{"compound": "Mg5ZnO6", "space_group": "P-3m1", "method": "DD-r2SCANH", "calculated minimum direct energy gap [eV]": 7.161}
{"compound": "2H-NbSe2", "system": "+4.5% (0001) biaxial strain, out-of-plane dimension fixed", "method": "DFT-LDA", "remark": "without LO-TO splitting", "highest-frequency Γ mode without LO–TO splitting [1/cm]": 262}
{"compound": "ZrNi2As2", "space_group": "P-3m1", "method": "vdW-DF3-opt2", "atomic volume [Å³ per atom]": 16.1}
{"compound": "MgAlInS4", "space_group": "P222", "method": "PET-OMat-S (machine-learned potential)", "Voigt–Reuss–Hill shear modulus [GPa]": 20.82, "polycrystalline Young's modulus (Hill) [GPa]": 53.03, "highest Γ-point phonon frequency of the simulation cell [1/cm]": 442.4, "νH": 0.274, "longitudinal sound velocity vl (polycrystalline) [km s⁻¹]": 4.795, "transverse sound velocity vt of the polycrystalline aggregate [km s⁻¹]": 2.676}
{"compound": "CaMgTl2Cl6", "space_group": "R-3", "method": "DFT-LDA", "atomic volume [Å³ per atom]": 24.8}
{"compound": "CsHgZn3As3", "space_group": "Pmm2", "method": "DFT (PBEsol)", "remark": "without LO-TO splitting", "highest-frequency Γ mode without LO–TO splitting [1/cm]": 205}
{"compound": "Ti3Mn", "space_group": "Immm", "system": "at 1.5 gigapascals", "method": "DFT (r2SCAN)", "a [Å]": 3.037, "lattice constant b [Å]": 4.422, "cell length c [Å]": 8.928, "volumetric mass density [g/cm³]": 5.498, "average nearest-neighbor distance [Å]": 2.499, "minimum first-shell distance around Ti [Å]": 2.438}
{"compound": "Cu2HgSnTe4", "space_group": "I-42m", "system": "+1.5% biaxial strain in the (001) plane", "method": "PET-MAD-S 1.6 (machine-learned potential)", "atomic volume [Å³ per atom]": 30.7}
{"compound": "Ba5Sb3P", "space_group": "Cmc21", "method": "DFT (PBEsol)", "ΔEf [eV/atom]": -1.05}
{"compound": "Co2AlSi", "space_group": "Fm-3m", "system": "biaxial ε∥ = -0.8%, (110) plane", "method": "MACE-MPA-0 (machine-learned potential)", "total energy per atom referenced to zero strain [meV/atom]": 1.922, "average in-plane stress (σxx + σyy)/2 (tensile > 0) [GPa]": -3.644}
{"compound": "In4GaSb5", "space_group": "Imm2", "system": "biaxial ε∥ = -2.4%, (001) plane", "method": "DFT (r2SCAN)", "maximum distance from Sb to its first-shell neighbors [Å]": 2.824, "(001) out-of-plane strain [%]": 2.384}
{"compound": "rock-salt SrO", "experiment": "highest zone-centre phonon 227 cm⁻¹ (infrared dielectric response)", "method": "DFT (r2SCAN)", "remark": "without LO-TO splitting", "highest-frequency Γ mode without LO–TO splitting [1/cm]": 214}